{"compound": "BZO (BaZrO₃)", "space_group": "No. 140", "system": "N substitutional on O (6-fold site), 16.7% N", "experiment": "undoped BaZrO3 (cubic perovskite, Pm-3m): band gap = 5.3 eV", "method": "PBE0", "computed largest gap near EF [eV]": 2.064, "computed gap between the highest occupied and lowest unoccupied levels [eV]": 0.000, "total magnetization of the cell [μ_B]": 1, "maximum local spin moment [μ_B]": 0.615}
{"compound": "HfSSe", "system": "neutral missing Hf atom (next to 1 S and 5 Se) in a sheet, 27-atom cell", "method": "DFT-LDA", "computed largest gap near EF [eV]": 1.019, "computed gap between the highest occupied and lowest unoccupied levels [eV]": 1.019}
{"compound": "InAl₂P₂As", "space_group": "No. 156", "method": "DFT (PBEsol)", "computed largest gap near EF [eV]": 1.285, "computed gap between the highest occupied and lowest unoccupied levels [eV]": 1.285}
{"compound": "ordered Cd₀.₂Mg₀.₈O", "space_group": "No. 119", "system": "N substitutional on O (site 3 of 3), 10% N", "method": "DFT (PBEsol)", "remark": "doubtful", "computed largest gap near EF [eV]": 0.751}
{"compound": "demicheleite-(I) (bismuth sulfide iodide)", "system": "Cl substitutional on I, 1 in 8", "experiment": "undoped BiSI (Pnma): band gap = 1.63 eV (band-edge photoluminescence peak at room temperature)", "method": "HSE06@PBE", "computed largest gap near EF [eV]": 2.491, "computed gap between the highest occupied and lowest unoccupied levels [eV]": 2.491}
{"compound": "ordered Ga₀.₂₅Al₀.₇₅N", "space_group": "No. 215", "system": "neutral missing Al atom, 32-atom cell", "experiment": "Ga0.25Al0.75N (alloy, wurtzite, P63mc): band gap = 5.25 eV (film, 300 K, deep-UV photoluminescence)", "method": "PBE+D3", "computed largest gap near EF [eV]": 2.489, "computed gap between the highest occupied and lowest unoccupied levels [eV]": 0.527}
{"compound": "Na₃BiO₄", "space_group": "No. 65", "system": "N substitutional on O (6-fold site), under -0.8% of biaxial strain in the (001) plane (on the ordered crystal's own axes), 12.5% N", "experiment": "undoped Na3BiO4 (monoclinic, P2/c): band gap = 2.61 eV (powder)", "method": "HSE06@PBE", "remark": "doubtful", "computed largest gap near EF [eV]": 1.803}
{"compound": "InYAl₂N₄", "space_group": "No. 111", "system": "C substitutional on N, 25% C", "method": "DFT (PBE)", "computed largest gap near EF [eV]": 0.592, "computed gap between the highest occupied and lowest unoccupied levels [eV]": 0.435}
{"compound": "Mg2Zn4S3Te3", "space_group": "Cm", "method": "DFT (PBEsol)", "computed largest gap near EF [eV]": 0.677, "computed gap between the highest occupied and lowest unoccupied levels [eV]": 0.677}
{"compound": "w-boron nitride", "space_group": "No. 186", "experiment": "BN (hexagonal, P63/mmc): band gap = 6.4 eV (approximate)", "method": "PBE0", "computed largest gap near EF [eV]": 7.311, "computed gap between the highest occupied and lowest unoccupied levels [eV]": 7.311}
{"compound": "PbB₂GeO₆", "space_group": "No. 148", "method": "AM05", "computed largest gap near EF [eV]": 3.608, "computed gap between the highest occupied and lowest unoccupied levels [eV]": 3.608}
{"compound": "zinc(II) oxide (ZnO)", "space_group": "No. 136", "system": "neutral missing O atom, under +3% of biaxial strain in the (001) plane, 32-atom cell", "experiment": "undoped ZnO (phase not stated): band gap = 3.37 eV (direct, bulk, approximate)", "method": "PBE+D3", "computed largest gap near EF [eV]": 1.637, "computed gap between the highest occupied and lowest unoccupied levels [eV]": 1.637}